Computed values

crystal  symmetry  functional  remark  volume [Å³ per atom]  expt.
Ta5WRu6  Immm  PET-OMat-S (machine-learned potential)  -  15.9  -
Nb4Mo  I4/m  r2SCAN  -  17.5  -
Ir8Mg5CdSi2  Amm2  MACE-MPA-0 (machine-learned potential)  -  14.5  -
Nb3V2Ru3  Amm2  PET-OMat-S (machine-learned potential)  -  15.4  -
CrAl4  I4/m  PBEsol  -  14.3  -
MgAg2TiS4  I-4  HSE06  -  22.8  -
FeCoPt2  I4/mmm  EAM (force field)  -  12.8  -
SrCaMg4O6  C2/m  SevenNet-l3i5 (machine-learned potential)  -  12.2  -
TiVO4  Pmma  PBEsol  -  10.9  -
ordered GaP0.5As0.5  Pmc2_1  PBEsol  -  21.3  -
LaCu3P2  C2/m  MACE-MPA-0 (machine-learned potential)  -  16.4  -
NbWS4  P2/m  rev-vdW-DF2  -  18.6  -
ordered Cs0.8K0.2Au  P4/mmm  PET-MAD-S 1.6+D3(BJ) (machine-learned potential)  -  35.0  -
PtAuGa2  Pmc21  SevenNet-0 (machine-learned potential)  doubtful: it relaxed to a cell whose proportions differ from the given one's by over 8%  17.6  -
MgYAu2  P4/mmm  PBEsol  -  19.9  -
Mg4FeRh5  P4/mmm  MACE-MPA-0 (machine-learned potential)  -  15.0  -
Hf2Ir2CoNiAl2  P-4m2  PBEsol  -  14.6  -
CrMo5Ge2  P-4m2  SevenNet-l3i5 (machine-learned potential)  -  14.8  -
TiNi3  I4/mmm  MACE-MPA-0 (machine-learned potential)  -  12.0  TiNi3 (P63/mmc): volume 11.67 Å³/atom (diffraction)
CaAlSiN3  P21  r2SCAN  -  11.7  -
SrPdCuAsSb  P4/nmm  PBEsol  -  20.5  -
Ta2Au  P4/nmm  HSE06  -  17.7  -
Ta8Au  I4/mmm  PBEsol  -  17.5  -
In6Al2N4AsP3  Cm  PBEsol  -  21.0  -